First-principles data

Formula, Symmetry, experiment, Theory, Result
cubic Laves phase LaPt2, -, volume = 19.63 Å³/atom (diffraction), r2SCAN meta-GGA, cell volume per atom 20.0 Å^3/atom
ordered Zr0.25Ti0.75N, "Pm-3m, no. 221", -, DFT-LDA, theoretical E_gap 0.00 eV